Simulation summary

With r²SCAN+D4, we obtain for In2GaAlAs4 in Pmm2, no. 25 a shear modulus (Hill average) of 36.62 GPa, a Young's modulus (Hill average) of 93.13 GPa, a Poisson's ratio (Hill average) of 0.272, a Vickers hardness (empirical estimate) of 5.530 GPa, a longitudinal speed of sound in a polycrystal of 4.763 km/s and a transverse speed of sound in a polycrystal of 2.667 km/s. Calculations on Cr substituting for W (next to 4 Mo and 4 W) in W3Mo4 in R3m (1 in 12) with SevenNet-l3i5 (machine-learned potential) yield a substitution energy of 0.24 eV. Calculations on a neutral Ir vacancy in Al2Ir in P4/mmm (24-atom cell, Ir-rich) with SevenNet-0 (machine-learned potential) yield a formation energy of 2.16 eV. Calculations on the (010) surface of MgAgN in Pnma, no. 62 (5.4 Å film) with vdW-DF-C09 (remark: doubtful) yield a work function of 4.16 eV. Calculations on the (11-20) surface of ferroelectric LiNbO3 in R3c (10.4 Å film) with DFT-PBE yield a surface energy of 0.91 J/m2. With AM05, we obtain for a (110) slab of LaCd (about 11 Å thick, with Hg for the outermost Cd) a density of states within about 0.2 eV of the Fermi level of 1.041 states/eV per atom. With hybrid DFT (HSE06), we obtain for the (010) surface of SnGeSb2Te5 in Cm, no. 8 (6.1 Å film) a computed band gap of 0.88 eV. With rVV10, we obtain for a two-dimensional (2D) nanosheet of Ge2SSe in P21/m, no. 11 (1 layer) a computed smallest direct gap of 1.435 eV. Measurements on bulk Ge2SSe (alloy, Pnma) find a smallest direct gap of 1.38 eV (polarised absorption and photoreflectance). With LDA (VWN), we obtain for TiZrPTe2 in R3m, no. 160 a density of states within about 0.2 eV of the Fermi level of 0.453 states/eV per atom. With DFT (LDA), we obtain for a sheet of PbCdTe2 in P63mc (3 layers) (remark: doubtful) a work function of 3.18 eV. With PET-MAD-S 1.6 (machine-learned potential), we obtain for germanium at the aluminum position in Al2SbAs in P-4m2, no. 115 (1 in 16) a substitution energy of 1.04 eV. Calculations on Co in Fm-3m with DFT-PBEsol (remark: doubtful) yield a volume of 9.9 Å³/atom. When it is measured, the volume is 11.13 Å³/atom (diffraction). Calculations on CsRb in Pm-3m, no. 221 with DFT-PBE yield a density of states within about 0.2 eV of the Fermi level of 1.090 states/eV per atom and a mean Fermi velocity of 5.324 10⁵ m/s. Calculations on MoCr2Si6 in C222, no. 21 with DFT (r2SCAN) yield a computed band gap of 0.43 eV. With DFT-PBE, we obtain for a neutral N interstitial in InGaN2 in P3m1 (36-atom cell) a net spin moment of the cell of 1.074 μB and a largest spin moment on one atom of 0.272 μB. Calculations on Y4O4TeSe in Cmmm, no. 65 with DFT-PBE (remark: doubtful: it includes the strain energy of another functional's geometry) yield an energy of mixing from Y2O2Te and Y2O2Se in the I4/mmm structure of 5.661 meV/atom.